First-principles data

| compound | space group | system | functional | remark | result | measured |
|---|---|---|---|---|---|---|
| GaNbO4 | Cmmm | (010) surface, 10.0 Å film | r²SCAN | - | surface energy γ 0.5 J/m2 | - |
| orthorhombic TiMoN (110) | Imma, orthorhombic | d_slab = 4.5 Å | GGA-PBEsol | - | surface energy γ 3.0 J/m2 | - |
| monoclinic Ga3AlGeO8 | Cm, monoclinic | - | DFT-LDA | - | calculated largest spacing between adjacent energy levels near the Fermi level 2.603 eV; calculated E_gap (HOMO-LUMO) 2.603 eV | - |
| orthorhombic MgCdZn2O4 | Amm2, orthorhombic | - | GGA-PBEsol | - | calculated energy gap 0.7 eV | - |
| WMo | C2/m | (100) surface, 13.3 Å film | r²SCAN | - | electron work function 4.7 eV | - |
| orthorhombic Al2In2PAs2Sb | Cmmm, orthorhombic | - | DFT-LDA | - | density of states within about 0.4 eV of the Fermi energy 0.444 states/eV per atom | - |
| fluorite-type nickel disilicide (111) | - | d_slab = 9.3 Å | GGA-PBEsol | - | electron work function 4.5 eV | NiSi2 (Fm-3m): work function 5.03 eV |
| monoclinic BiSb3Se2Te4 | Cm, monoclinic | - | PBE+D4 | doubtful: it includes the strain energy of another functional's geometry | E_form -0.2 eV/atom | - |
| monoclinic Ti5C2N3 | C2/m, monoclinic | - | GGA-PBE | - | density of states within about 0.4 eV of the Fermi energy 0.334 states/eV per atom | - |
| cubic iron monoaluminide | Pm-3m, cubic | - | DFT-LDA | - | density of states within about 0.2 eV of the Fermi energy 1.117 states/eV per atom; avg. Fermi velocity v_F 3.092 10⁵ m/s; degree of spin polarisation around E_F -70.43 %; maximum spin magnetic moment on a single atom 0.712 μ_B | ordered moment 0 μB (for Fe) |
| monoclinic Hf2ZrTiS2Se6 | Cm, monoclinic | - | r2SCAN+D3(BJ) | - | ρ_calc 6.023 g/cm³; ⟨d_NN⟩ 2.582 Å; unit-cell edge length a 25.18 Å; unit-cell parameter b 3.677 Å; unit-cell parameter c 6.364 Å; angle between the a and c axes of the conventional cell 104.6 ° | - |
| VSn2 | Fddd | - | r²SCAN | - | density of states within about 0.4 eV of the Fermi energy 0.636 states/eV per atom | - |
| Sn2SiGe7 | Cm | neutral Sn vacancy (next to 3 Ge and 1 Si), 30-atom cell | GGA-PBEsol | - | density of states within about 0.4 eV of the Fermi energy 0.242 states/eV per atom | - |
| TiAl | P-3m1 | - | r²SCAN | - | density of states within about 0.2 eV of the Fermi energy 0.713 states/eV per atom; avg. Fermi velocity v_F 3.977 10⁵ m/s | - |
| orthorhombic Hg5S2Se2Te (100) | Imm2, orthorhombic | d_slab = 6.5 Å | GGA-PBEsol | - | IP 5.1 eV | - |
| hexagonal CdZn5 | P-6m2, hexagonal | V_Zn (q = 0) defect (site 2 of 3), 24-atom supercell, Cd-rich conditions | DFT-LDA | doubtful: it includes the strain energy of another functional's geometry | energy of formation 1.0 eV | - |
| Y3InO6 | Pc | - | r²SCAN | - | ρ_calc 5.824 g/cm³; ⟨d_NN⟩ 2.201 Å; unit-cell edge length a 5.681 Å; unit-cell parameter b 5.831 Å; unit-cell parameter c 9.983 Å; angle between the a and c axes of the conventional cell 124.6 ° | - |
| hexagonal vanadium disilicide (0001) | - | d_slab = 4.2 Å | GGA-PBEsol | - | electron work function 4.4 eV | VSi2 (P6222): work function 3.2 eV (298 K) |
| trigonal TaNb2C3 | P-3m1, trigonal | W_Nb defect, 1 out of 8 | r²SCAN | - | unit-cell edge length a 3.158 Å; unit-cell parameter c 7.737 Å; mean dopant-site bond length (CN = 6) 2.217 Å; atomic volume change ΔΩ/Ω_0 -0.706 % | - |
| monoclinic Mg2SnSiN4 | C2, monoclinic | Al_Si defect, 1 out of 4 | GGA-PBEsol | - | calculated largest spacing between adjacent energy levels near the Fermi level 2.031 eV; calculated E_gap (HOMO-LUMO) 0.000 eV | - |
| Sb4S3Se3 | Pmc21 | sheet, 1 layer | HSE06@PBE | - | calculated energy gap 1.6 eV | Sb4S3Se3 (alloy, Pnma): band gap 1.33 eV (nanostructure, optical absorption) |
| Na2IrO3 | C2/m | Al substituting for Ir, 16.7% Al | GGA-PBEsol | - | unit-cell edge length a 5.412 Å; unit-cell parameter b 9.358 Å; unit-cell parameter c 5.586 Å; mean dopant-site bond length (CN = 6) 1.969 Å; atomic volume change ΔΩ/Ω_0 -1.663 % | - |
| SiO2 | - | (0001) film, about 9 Å thick, with S for the outermost O | PBE0@PBE | - | calculated minimum direct band gap 4.904 eV | - |
| trigonal lithium metaniobate (11-20) | - | d_slab = 10.4 Å | r²SCAN | - | IP 7.3 eV | - |